First-principles data

compound	symmetry	case	method	remark	result	measured
HfTi2SiO8	Cmm2, No. 35	-	HSE06 hybrid DFT	-	volume 10.2 Å³ per atom	-
VInF3	Pm-3m, No. 221	-	DFT (PBEsol)	-	volume 14.2 Å³ per atom	-
Cd4Pb2SSe5	P3m1, No. 156	using the Cd4Hg2SSe5 cell parameters	TASK	-	theoretical smallest direct gap 2.266 eV	-
La6As2SbBiP2	C2/m, No. 12	-	DFT (PBEsol)	-	volume 29.9 Å³ per atom	-
barium nickel trioxide (BaNiO3)	P6_3mc, No. 186	-1% biaxial strain parallel to (0001)	DFT (PBEsol)	-	energy relative to the unstrained cell 1.815 meV/atom; mean in-plane stress, positive in tension -2.290 GPa	-
AgAlSe2	P-4m2	-	DFT (PBEsol)	-	volume 24.0 Å³ per atom	AgAlSe2 (I-42d): volume 23.83 Å³/atom (diffraction)
Ca2NI	P6_3/mmc, No. 194	+1% biaxial strain parallel to (10-10)	r2SCAN meta-GGA	-	energy relative to the unstrained cell 1.611 meV/atom; mean in-plane stress, positive in tension 1.114 GPa	-
Mg3Ir2RhGa3	P-62m, No. 189	-	PET-OMAD-S (machine-learned potential)	-	elastic constant C44 57.62 GPa; Poisson's ratio (Hill average) 0.336; longitudinal speed of sound in a polycrystal 4.512 km/s; transverse speed of sound in a polycrystal 2.241 km/s; elastic Debye temperature 301.3 K	-
ZnIn4P4S	R3m, No. 160	-	r2SCAN+SOC	-	formation energy -0.47 eV per atom	-
NbCrN	P4/nmm	+2% uniaxial strain along [001]	MACE-MPA-0 (machine-learned potential)	without LO-TO splitting	highest zone-center phonon frequency 533 cm⁻¹	-
YGa2Ge2	P-3m1	-	DFT (PBEsol)	-	formation energy -0.40 eV per atom	-
hcp metallic silver	P6_3/mmc, No. 194	-2% biaxial strain parallel to (11-20)	TPSS	-	density of states within about 0.2 eV of the Fermi level 0.277 states/eV per atom; mean Fermi velocity 13.54 10⁵ m/s	-
D03 Fe3Ga	Fm-3m	at 2 GPa	WC	-	net magnetic moment 1.54 μB per atom	-
Rb2NbMnF6	Fm-3m, No. 225	-	r2SCAN meta-GGA	doubtful	hole mass (harmonic mean over directions) 8.568 m_e	-
RhAsSe	P213	-	HSE06 hybrid DFT	-	theoretical smallest direct gap 1.981 eV	-
AgGaSn2	P4/mmm, No. 123	-	PET-OMat-S (machine-learned potential)	-	shear modulus (Hill average) 13.41 GPa; Young's modulus (Hill average) 37.05 GPa; elastic constant C11 76.64 GPa; elastic constant C12 42.86 GPa; elastic constant C13 40.49 GPa; elastic constant C33 69.24 GPa	-